DFT results

## chalcostibite CuSbS2 (Pnma)
r2SCAN results
mean atomic volume: 20.9 Å³/atom
expt.: volume = 20.69 Å³/atom (diffraction)

## Br4 Cl2 Cs2 Se1 (I4/mmm, #139)
PBEsol results
mean atomic volume: 32.6 Å³/atom

## Ni7 Sn1 (P-6m2, #187)
PBEsol results
mean atomic volume: 11.4 Å³/atom

## In1 Pt2 (P63/mmc, #194)
r2SCAN results
mean atomic volume: 16.9 Å³/atom

## L12 Fe3Pt, +3% uniaxial strain along [110]
r2SCAN results
mean atomic volume: 13.0 Å³/atom
expt.: unstrained Fe3Pt (Pm-3m): volume = 14.49 Å³/atom (diffraction)

## S3 Zr2 (C2/m, #12)
WC results
mean atomic volume: 19.8 Å³/atom

## Co1 Ir3 (I4/mmm, #139)
LDA results
remark: doubtful
mean atomic volume: 12.9 Å³/atom

## As1 Ga1 In4 Sb4 (Imm2, #44), +1.6% biaxial strain in the (001) plane
PBEsol results
mean atomic volume: 32.6 Å³/atom

## Be4 Cd1 S2 Se3 (Imm2, #44)
r2SCAN+rVV10 results
mean atomic volume: 17.8 Å³/atom

## Cu2 Mo1 Te4 (I-42m, #121)
rev-vdW-DF2 results
mean atomic volume: 27.3 Å³/atom

## C4 V1 W1 Zr2 (R-3m, #166)
PBEsol results
mean atomic volume: 11.0 Å³/atom

## Co1 H4 K2 O10 S2 (P-1, #2)
r2SCAN results
mean atomic volume: 11.5 Å³/atom

## Hf1 In2 Ru8 Sc5 (P2/m, #10)
HSE06 results
mean atomic volume: 16.3 Å³/atom

## MgCd2ZnTe4 (R3m), R3m order with 30% unlike pairs
PBEsol results
mean atomic volume: 32.4 Å³/atom

## NaInO2 (R-3m)
PBEsol+D3 results
mean atomic volume: 12.3 Å³/atom

## Au1 Fe1 Ni2 (R-3m, #166), -0.75% biaxial strain in the (0001) plane
CHGNet 0.3.0 (machine-learned potential) results
mean atomic volume: 13.2 Å³/atom

## H4MnP3NS6 (R3)
PET-OMat-S (machine-learned potential) results
mean atomic volume: 18.0 Å³/atom

## Bi2 Co1 Hf4 Zr2 (Amm2, #38)
LDA results
mean atomic volume: 20.5 Å³/atom

## Ag2 Bi1 Ni6 Sb1 Sn4 (P1, #1)
PBEsol results
mean atomic volume: 17.3 Å³/atom

## Bi3 In4 Sb1 Sn4 (P-43m, #215), at 0.5 GPa
PET-OMat-S (machine-learned potential) results
mean atomic volume: 34.1 Å³/atom

## Ni4 Rh1 (I4/mmm, #139)
LDA results
mean atomic volume: 10.8 Å³/atom

## C2H5Cl (P21/c)
HSE06+D3(BJ) results
mean atomic volume: 10.7 Å³/atom
expt.: volume = 10.85 Å³/atom (100 K, diffraction)

## Ag3PSe4 (Pmn21), +1.5% biaxial strain in the (001) plane
HSE06 results
remark: doubtful: this method may have relaxed the cell to another structure than the given one
mean atomic volume: 25.7 Å³/atom

## Sc4BSb2 (I4/mmm)
PBEsol results
mean atomic volume: 21.2 Å³/atom

## Al2 La1 O6 Sc1 (Imm2, #44), -1.6% biaxial strain in the (001) plane
PBEsol results
mean atomic volume: 10.0 Å³/atom

## Sc2 Se1 (P63mc, #186)
MS-B86bl results
mean atomic volume: 23.1 Å³/atom

## tin(IV) oxide (Fd-3m, #227)
HSE06 results
mean atomic volume: 14.8 Å³/atom
expt.: SnO2 (P42/mnm): volume = 11.92 Å³/atom (diffraction)

## S3 Se2 Sn3 Te1 (P3m1, #156)
rev-vdW-DF2 results
mean atomic volume: 25.5 Å³/atom

## Al2 Ga1 Ir6 Zn3 (Cmmm, #65)
r2SCAN results
mean atomic volume: 13.5 Å³/atom

## Ni6 Pd2 Sb1 Sn3 (Pmm2, #25), +1% uniaxial strain along [001]
SevenNet-l3i5 (machine-learned potential) results
mean atomic volume: 16.4 Å³/atom

## Al1 Ga1 Rh4 Sc2 (P4/mmm, #123)
MACE-MPA-0 (machine-learned potential) results
mean atomic volume: 15.1 Å³/atom

## As1 Au1 Sr1 (P-6m2, #187), at 2 GPa
PBEsol results
mean atomic volume: 23.4 Å³/atom